| crystal | space group | case | functional | remark | result | observed |
|---|---|---|---|---|---|---|
| Pd6Si2Ge | P-6 | - | PBEsol | - | density of states N(E) averaged over approximately E_F ± 0.4 eV 0.214 states/eV per atom; mixing enthalpy with respect to P31m Pd2Ge and P31m Pd2Si -13.31 meV per atom | - |
| Ga2In2K | I4/mmm | neutral potassium antisite on the indium site, simulation box of 25 atoms | r2SCAN | - | mean radial shift ⟨Δr⟩ of the defect's first neighbours (negative if inward) 0.252 Å; maximum host-atom displacement 0.305 Å | - |
| Ga2AsSb | R3m | (11-20)-oriented surface, thickness t = 6.3 Å | PBEsol | - | average distance from each atom to its closest neighbor 2.519 Å; extent of the slab's atomic coordinates along the surface normal 4.913 Å; minimum interatomic distance 2.429 Å | - |
| GeSiN2O | P21 | - | HSE06@PBE | - | calculated widest DOS gap near the Fermi level E_F 5.355 eV; calculated E_LUMO − E_HOMO 5.355 eV | - |
| ZrBrCl | P4/nmm | (100)-oriented surface, thickness t = 7.0 Å | PBE | - | average distance from each atom to its closest neighbor 2.606 Å; extent of the slab's atomic coordinates along the surface normal 4.766 Å; minimum interatomic distance 2.392 Å | - |
| LaIr2Si2 | I4/mmm | - | PBE | - | enthalpy of formation -1.03 eV per atom | - |
| In5PAs4 | Cm | - | r2SCAN | - | calculated widest DOS gap near the Fermi level E_F 0.221 eV; calculated E_LUMO − E_HOMO 0.221 eV | - |
| monoclinic Co3Se4 | - | - | PBEsol | - | density of states N(E) averaged over approximately E_F ± 0.2 eV 0.790 states/eV per atom; spin polarisation near the Fermi level -8.19 %; max. atomic spin moment m_s 0.138 μ_B | - |
| NbTa2C3 | C2/m | (100)-oriented surface, thickness t = 20.0 Å | optB88-vdW | - | density of states N(E) averaged over approximately E_F ± 0.2 eV 0.278 states/eV per atom | - |
| ZnMg4S5 | C2/m | (100)-oriented surface, thickness t = 21.2 Å | r2SCAN | doubtful: it includes the strain energy of another functional's geometry | surface energy σ 1.24 J/m2 | - |
| Nb3HfN4 | Imm2 | neutral niobium antisite on the hafnium site, simulation box of 32 atoms | PBE | - | density of states N(E) averaged over approximately E_F ± 0.4 eV 0.287 states/eV per atom | - |
| AlFeCo2 | Fm-3m | neutral iron vacancy, simulation box of 32 atoms | PBEsol | - | mean radial shift ⟨Δr⟩ of the defect's first neighbours (negative if inward) 0.029 Å; maximum host-atom displacement 0.039 Å | - |
| Cd3F2Br2Cl2 | Fmmm | - | PBEsol+D3(BJ) | - | electron effective mass 0.29 m0 | - |
| NiPdSi2 | Pmn21 | (100)-oriented surface, thickness t = 11.9 Å | PBE | - | average distance from each atom to its closest neighbor 2.324 Å; extent of the slab's atomic coordinates along the surface normal 10.09 Å; minimum interatomic distance 2.224 Å | - |
| B2 ScRu | Pm-3m | (110) surface, 9.1 Å film | PBE | - | WF 3.99 eV | - |
| W3Ge2Si4 | C2/m | (100) surface, 16.0 Å film | PBEsol | doubtful: it includes the strain energy of another functional's geometry | surface energy σ 2.35 J/m2 | - |
| NbSe2 | P63/mmc | sheet, 1 monolayer | optB88-vdW | doubtful: it includes the strain energy of another functional's geometry | enthalpy of formation -0.75 eV per atom | - |
| GaAl3As4 | P-43m | - | PBEsol | - | cell volume per atom 23.2 Å³ per atom | - |
| zinc-blende AlP | F-43m | neutral aluminum antisite on the phosphorus site, in the phosphorus-rich limit, using a cell of 32 atoms | LDA | doubtful: it includes the strain energy of another functional's geometry | defect formation energy 5.55 eV | - |
| Sb4SnGe7 | P2 | - | PET-OMAD-S (machine-learned potential) | - | cell volume per atom 22.3 Å³ per atom | - |
| MgHgZnTe3 | P3m1 | neutral Cu interstitial, 24-atom cell, from the pure elements | MACE-MPA-0+D3(BJ) (machine-learned potential) | - | defect formation energy 1.10 eV | - |
| CaCu5-type LaCo5 | P6/mmm | - | r2SCAN | - | total magnetic moment per atom 1.23 μB/atom | net moment = 1.41 μB/atom (at 4.2 K, by magnetisation measurements) |
| Ge | P43212 | - | GFN1-xTB (tight binding) | - | cell volume per atom 22.4 Å³ per atom | volume = 20.45 Å³/atom (diffraction) |
| ZrTi3O8 | Pm | neutral Ti interstitial, 24-atom cell, from the pure elements | r²SCAN+rVV10 | doubtful: it includes the strain energy of another functional's geometry | defect formation energy 0.26 eV | - |